| crystal | symmetry | system | theory | remark | result | expt. |
|---|---|---|---|---|---|---|
| Ag2InF5 | No. 63 | +0.5% biaxial strain parallel to (010) | SevenNet-0+D3(BJ) (machine-learned potential) | - | volume 18.1 Å³ per atom | - |
| MnRh5Cu2 | I4/mmm | +0.8% biaxial strain in the (100) plane | r2SCAN meta-GGA | - | net magnetic moment 0.32 μB per atom | - |
| BaCa2InO4F | I4/mcm | - | HSE06 hybrid DFT | - | calculated smallest direct gap 4.855 eV | - |
| Co3Pt2Al3 | No. 166 | - | DFT (PBEsol) | - | formation energy -0.30 eV per atom | - |
| TaHf2S2Se4 | Cm | - | rVV10 | - | density of states within about 0.2 eV of the Fermi level 0.429 states/eV per atom; shear modulus (Hill average) 25.32 GPa; Young's modulus (Hill average) 62.45 GPa; Poisson's ratio (Hill average) 0.233 | - |
| NaPdAu3C6N6 | No. 149 | at p = 8 GPa | r2SCAN meta-GGA | doubtful: the average over energy may be far from the value at the Fermi level itself, and can even change the other way | density of states within about 0.4 eV of the Fermi level 0.333 states/eV per atom | - |
| NaCrS2 | No. 164 | - | LC-ωPBE | - | volume 17.5 Å³ per atom | NaCrS2 (R-3m): volume = 17.67 Å³/atom (4 K, diffraction) |
| ordered TlGaS1.5Te0.5 | No. 6 | - | revPBE0 | - | calculated smallest direct gap 1.660 eV | - |